{"formula": "Ag2 Br6 Ce1 Tl1", "sg": "R3, rhombohedral", "xc": "HSE06 hybrid DFT", "calculated least direct gap [eV]": 3.59}
{"formula": "Al1 Cu2 Fe1 O7 Sr2", "sg": "Ima2, orthorhombic", "xc": "r²SCAN+U", "calculated least direct gap [eV]": 1.95}
{"formula": "C15H11N5O", "sg": "P-1, triclinic", "xc": "HSE06 hybrid DFT", "calculated least direct gap [eV]": 2.88, "calculated band gap with spin-orbit coupling [eV]": 2.84}
{"formula": "C4H10N2O10Zn", "sg": "C2/c, monoclinic", "xc": "HSE06 hybrid DFT", "calculated least direct gap [eV]": 5.48, "calculated band gap with spin-orbit coupling [eV]": 5.46}
{"formula": "Ag1 Al1 O4 Si1", "sg": "I-4, tetragonal", "xc": "HSE06 hybrid DFT", "calculated least direct gap [eV]": 4.58, "calculated band gap with spin-orbit coupling [eV]": 3.99}
{"formula": "Cr1 Ga1 O6 Tl2", "sg": "C2/m, monoclinic", "xc": "HSE06 hybrid DFT", "calculated least direct gap [eV]": 1.59}
{"formula": "Br1 Cl1 H2 O2 V2", "sg": "P3m1, trigonal", "xc": "HSE06 hybrid DFT", "calculated least direct gap [eV]": 3.96}
{"formula": "Li4MgGe2S7", "sg": "Cc", "xc": "HSE06 hybrid DFT", "calculated least direct gap [eV]": 3.96, "calculated band gap with spin-orbit coupling [eV]": 3.83, "measured": "Li4MgGe2S7 (monoclinic): band gap = 4.12 eV"}
{"formula": "In2 S2 Te1", "sg": "I41md, tetragonal", "xc": "HSE06 hybrid DFT", "calculated least direct gap [eV]": 2.51, "calculated band gap with spin-orbit coupling [eV]": 2.38, "calculated least direct gap with spin-orbit coupling [eV]": 2.38}
{"formula": "Bi2 S4 Sn1", "sg": "C2/m, monoclinic", "xc": "HSE06 hybrid DFT", "calculated least direct gap [eV]": 1.14, "calculated band gap with spin-orbit coupling [eV]": 0.46, "calculated least direct gap with spin-orbit coupling [eV]": 0.74, "measured": "Bi2 S4 Sn1 (hexagonal): band gap = 0.54 eV"}
{"formula": "N5 Np1 Th2", "sg": "C2/c, monoclinic", "xc": "HSE06 hybrid DFT", "calculated least direct gap [eV]": 1.91, "calculated band gap with spin-orbit coupling [eV]": 1.55, "calculated least direct gap with spin-orbit coupling [eV]": 1.55}
{"formula": "Bi2 Ca1 Hf1 O6", "sg": "R3, rhombohedral", "xc": "HSE06 hybrid DFT", "calculated least direct gap [eV]": 4.37, "calculated band gap with spin-orbit coupling [eV]": 3.69, "calculated least direct gap with spin-orbit coupling [eV]": 3.74}
{"formula": "Ba1 Cr1 O4", "sg": "I41/a, tetragonal", "xc": "HSE06 hybrid DFT", "calculated least direct gap [eV]": 4.13, "calculated band gap with spin-orbit coupling [eV]": 4.07, "measured": "Ba1 Cr1 O4 (Pnma): optical gap = 2.63 eV (at an unstated temperature), band gap = 2.63 eV (powder, UV-visible diffuse reflectance)"}
{"formula": "Fe1 O6 V2", "sg": "C2/c, monoclinic", "xc": "HSE06 hybrid DFT", "calculated least direct gap [eV]": 1.89}
{"formula": "H12 N8 Ni1 O6", "sg": "P-3c1, trigonal", "xc": "HSE06 hybrid DFT", "calculated least direct gap [eV]": 4.43}
{"formula": "C10H12Br4O", "sg": "P21, monoclinic", "xc": "HSE06 hybrid DFT", "calculated least direct gap [eV]": 4.60, "calculated band gap with spin-orbit coupling [eV]": 4.44}